crystal  symmetry  case  functional  remark  result  lab value
monoclinic Mg$_{5}$B$_{3}$O$_{9}$F  No. 8  -  HSE06  -  calculated E$_{gap}$ 6.21 eV  -
tetragonal CdB$_{2}$O$_{4}$ (cadmium metaborate)  No. 87  -2.4% axial strain in the [001] direction  LDA  -  directional harmonic mean hole mass ⟨1/m$_{h}$*⟩⁻¹ 1.408 mₑ; strain-induced change in total energy 7.536 meV atom⁻¹; axial stress under uniaxial loading (tensile positive) -10.70 GPa  -
tetragonal Zn$_{5}$Se$_{4}$Te  No. 139  -  PBEsol  -  softest optical mode frequency at q = 0 (negative if unstable) -31.55 cm-1; reflectance at 589 nm 36.27 %; refractive index n (λ = 589 nm) 3.922; Im(ñ) at 589 nm 0.626; refractive index n (λ = 193 nm) 1.119; Im(ñ) at 193 nm 1.983  -
tetragonal SbOBr (antimony oxybromide)  No. 129  (001) biaxial strain, ε = +4.5%  r2SCAN+D3(BJ)  -  average electron effective mass 0.34 mₑ  -
hexagonal LuPo (lutetium polonide)  No. 194  -  LDA (VWN)+SOC  -  calculated E$_{gap}$ 0.00 eV  -
orthorhombic FePd$_{3}$Cu intermetallic  No. 63  -  HISS  doubtful: it relaxed to a cell whose proportions differ from the given one's by over 8%  volume per atom 14.3 Å³/atom  -
CoN  F-43m  -  PBEsol  -  volume per atom 9.3 Å³/atom  -
trigonal MnSe (manganese selenide)  No. 164  -  HSE06  -  net magnetic moment μ 0.00 μB per atom  -
FeCo4Pt6Cu  Pmm2  -  r²SCAN  -  net magnetic moment μ 1.12 μB per atom  -
orthorhombic Cd$_{2}$ZnS$_{2}$Se  No. 36  -  LDA  -  average electron effective mass 0.11 mₑ  -
IrRhSi2  P21/m  +0.5% biaxial strain in the (010) plane  r²SCAN  -  length of lattice vector a 5.586 angstrom; b 3.133 angstrom; c-axis lattice parameter 6.373 angstrom; crystal density 10.46 g cm⁻³; average nearest-neighbor distance 2.411 angstrom; shortest Ir nearest-neighbour distance 2.418 angstrom  -
monoclinic ZrSnS$_{2}$Se$_{2}$  No. 8  (010) biaxial strain, ε = +1.5%  r²SCAN  -  strain-induced change in total energy 2.764 meV atom⁻¹; mean in-plane stress (negative in compression) 1.190 GPa  -
monoclinic Ru$_{2}$As$_{3}$P  No. 6  -  PET-OMAD-S (machine-learned potential)  -  formation energy per atom -0.47 eV atom⁻¹  -
NbRu8  I4/mmm  -  r²SCAN  -  crystal density 11.81 g cm⁻³; average nearest-neighbor distance 2.645 angstrom; length of lattice vector a 8.154 angstrom; c-axis lattice parameter 3.813 angstrom; average distance from the Nb site to its 12 nearest neighbors 2.755 angstrom  -
monoclinic Cd$_{3}$SbI$_{3}$  No. 6  -  BLYP  -  formation energy per atom -0.58 eV atom⁻¹  -
Sr2AuAl  Amm2  -  PBEsol  -  N(E) within ~0.2 eV of E$_{F}$ 0.826 states/eV per atom; Fermi-surface average of v$_{F}$ 3.688 10⁵ m/s; arithmetic mean of the Voigt and Reuss shear moduli 11.36 GPa; Hill Young's modulus E$_{H}$ 30.69 GPa; ν$_{VRH}$ 0.350; longitudinal acoustic velocity (polycrystalline average) 3.015 km s⁻¹  -
AgAlTe2  I-42d  at 4.5 GPa  HSE06  -  calculated E$_{gap}$ 2.42 eV  AgAlTe2 (chalcopyrite, I-42d) at ambient pressure: band gap = 2.2 eV
BiSb$_{3}$SeTe$_{5}$  -  2D sheet, uniaxially strained in-plane by +1%, normal to a shortest lattice vector  PBEsol  -  average electron effective mass 0.09 mₑ  -
Cr2InTaO6  R3  -  r²SCAN  doubtful: differences from other cells or methods may come from unequal k-meshes, smearings or other settings  highest spin magnetic moment among all atomic sites 3.518 Bohr magnetons  -
monoclinic HfGe$_{3}$O$_{8}$  No. 9  -  HSE06  -  volume per atom 9.8 Å³/atom  -
monoclinic Hg$_{2}$Be$_{3}$Se$_{3}$Te$_{2}$  No. 8  +1% axial strain in the [010] direction  SevenNet-0 (machine-learned potential)  -  strain-induced change in total energy 0.356 meV atom⁻¹; axial stress under uniaxial loading (tensile positive) 0.472 GPa  -
tetragonal USb$_{2}$ (uranium diantimonide)  No. 129  -  vdW-DF-cx+SOC  doubtful: the run may have ended in a false, metastable or unconverged electronic or spin state  highest spin magnetic moment among all atomic sites 1.308 Bohr magnetons; highest atom-resolved orbital moment m$_{L}$ in absolute value 2.202 Bohr magnetons  ordered moment = 1.88 μB (for U)
orthorhombic Y$_{2}$WCo$_{2}$ intermetallic  No. 71  -  PET-OMat-S (machine-learned potential)  -  B$_{0}$ 109 GPa  -
trigonal CoPtNi$_{2}$Si$_{5}$ (cobalt platinum nickel silicide)  No. 156  -  r²SCAN  -  length of lattice vector a 3.732 angstrom; c-axis lattice parameter 9.921 angstrom; crystal density 7.103 g cm⁻³; average nearest-neighbor distance 2.297 angstrom  -
orthorhombic SeO$_{2}$ (selenium dioxide)  No. 26  pressurized to 1 GPa  HSE06+D3  -  calculated E$_{gap}$ 5.23 eV  -
Li2HgSiSe3Te  Cm  -  PET-MAD-S 1.6 (machine-learned potential)  -  formation energy per atom -0.77 eV atom⁻¹  -
tetragonal FeCo$_{2}$Ir$_{2}$ZnGa$_{2}$  No. 99  -  HSE06  -  net magnetic moment μ 0.74 μB per atom  -
tetragonal Ta$_{2}$Nb$_{5}$ intermetallic  No. 139  (001) biaxial strain, ε = -1%  PBEsol  -  N(E) within ~0.2 eV of E$_{F}$ 1.431 states/eV per atom; strain-induced change in total energy 3.081 meV atom⁻¹; mean in-plane stress (negative in compression) -2.559 GPa  -
Hg3STe2  C2  C2 order with 48% unlike pairs  MACE-MPA-0 (machine-learned potential)  -  arithmetic mean of the Voigt and Reuss shear moduli 8.63 GPa; Hill Young's modulus E$_{H}$ 21.58 GPa; ω$_{max}$(Γ) of the simulation cell 307.9 cm-1; ν$_{VRH}$ 0.250; longitudinal acoustic velocity (polycrystalline average) 1.840 km s⁻¹; transverse sound velocity v$_{t}$ of the polycrystalline aggregate 1.062 km s⁻¹  -
Eu2BiSb2  Immm  +1% uniaxial strain along [010]  r²SCAN  -  net magnetic moment μ 2.72 μB per atom  -
orthorhombic CsRbAgBi intermetallic  No. 40  -  PBEsol  -  transverse sound velocity v$_{t}$ of the polycrystalline aggregate 1.014 km s⁻¹; elastic Debye temperature θ$_{D}$ 98.62 K  -
Sc5SeP4  R-3m  -  GAM  -  N(E) within ~0.2 eV of E$_{F}$ 0.229 states/eV per atom  -